Calculated properties

## 2H-WSSe, (0001) plane strained biaxially by +2%, remaining dimensions unchanged
optB88-vdW results
electron band mass: 0.50 mₑ

## AuCu3-type YIn3 (space group Pm-3m)
SevenNet-0 (machine-learned potential) results
volume: 25.2 A^3/atom
measured: volume = 24.33 Å³/atom (diffraction)

## GaAlP2 (space group R3m), -2.25% biaxial strain in the (11-20) plane
DFT-PBEsol results
out-of-plane strain normal to (11-20): 1.502 %

## Mg2SeS (space group P-4m2)
r2SCAN+rVV10 results
compression modulus: 57 GPa

## AlBNAs (space group P-6m2)
PET-OMAD-S+D3(BJ) (machine-learned potential) results
remark: doubtful: it relaxed to a cell whose proportions differ from the given one's by over 8%
volume: 15.6 A^3/atom

## ZrTi5N6 (space group C2/m), biaxially strained by +2% in the (001) plane
PBE+SOC results
density of states N(E) averaged over approximately EF ± 0.4 eV: 0.440 states/eV per atom

## NdMn2Si2 (space group I4/mmm), +1.5% [110] uniaxial strain
DFT-PBEsol results
volume: 15.8 A^3/atom
measured: unstrained NdMn2Si2 (I4/mmm): volume = 16.99 Å³/atom (diffraction)

## Sc2BiAlO6 (space group R3)
r2SCANh results
computed minimum direct band gap: 3.647 eV